Simulation summary

Within r²SCAN, V6O13 in C2/m is found to have an effective isotropic shear modulus μ of 74.4 GPa, a Young's modulus of a randomly oriented polycrystal of 197 GPa, an isotropic Poisson ratio ν of 0.322, a c11 of 323 GPa, a c12 of 160 GPa and a c13 of 103 GPa. Within BLYP, frankdicksonite (BaF2) is found to have an effective isotropic shear modulus μ of 23.3 GPa, a Young's modulus of a randomly oriented polycrystal of 60.7 GPa, an isotropic Poisson ratio ν of 0.301, a c11 of 83.9 GPa, a c12 of 34.4 GPa and a c13 of 34.4 GPa. Experimentally, it has a shear modulus of 25.5 GPa, a Young's modulus of 65 GPa, a Poisson's ratio of 0.3, a C11 of 89.48 GPa (CaF2 type, single crystal, 295 K) and a C12 of 41.57 GPa (single crystal, 298 K). alpha-Cr was studied in GGA-PBEsol, where its effective isotropic shear modulus μ equals 135 GPa, its Young's modulus of a randomly oriented polycrystal equals 350 GPa, its isotropic Poisson ratio ν equals 0.295, its c11 equals 540 GPa, its c12 equals 156 GPa and its c13 equals 156 GPa. Measurements on it find a shear modulus of 115.4 GPa, a Young's modulus of 280 GPa (bulk), a Poisson's ratio of 0.21 (isotropic), a C11 of 339.8 GPa (bcc, 298 K) and a C12 of 67.8 GPa (bcc, single crystal, 298 K, adiabatic). modified-fluorite RuO2 was studied in BLYP, where its effective isotropic shear modulus μ equals 142 GPa, its Young's modulus of a randomly oriented polycrystal equals 358 GPa, its isotropic Poisson ratio ν equals 0.265, its c11 equals 429 GPa, its c12 equals 168 GPa and its c13 equals 168 GPa. rock salt YSb in Fm-3m was studied in B3LYP, where its effective isotropic shear modulus μ equals 40.0 GPa, its Young's modulus of a randomly oriented polycrystal equals 98.1 GPa, its isotropic Poisson ratio ν equals 0.224, its c11 equals 135 GPa, its c12 equals 21.2 GPa and its c13 equals 21.2 GPa. Within PBE+U, B1 CrN is found to have an effective isotropic shear modulus μ of 175 GPa, a Young's modulus of a randomly oriented polycrystal of 423 GPa, an isotropic Poisson ratio ν of 0.206, a c11 of 533 GPa, a c12 of 93.1 GPa and a c13 of 93.1 GPa. As measured, it has a Young's modulus of 400 GPa (B1-NaCl). As measured, CrN (Fm-3m) has a Poisson's ratio of 0.22 (film) and a C11 of 540 GPa (film, X-ray diffraction strain analysis of a polycrystalline coating). Within vdW-DF-cx, skutterudite CeOs4P12 is found to have an effective isotropic shear modulus μ of 123 GPa, a Young's modulus of a randomly oriented polycrystal of 302 GPa, an isotropic Poisson ratio ν of 0.229, a c11 of 358 GPa, a c12 of 100 GPa and a c13 of 100 GPa. Within rev-vdW-DF2, zinc blende AlP is found to have an effective isotropic shear modulus μ of 47.1 GPa, a Young's modulus of a randomly oriented polycrystal of 119 GPa, an isotropic Poisson ratio ν of 0.264, a c11 of 126 GPa, a c12 of 63.1 GPa and a c13 of 63.1 GPa.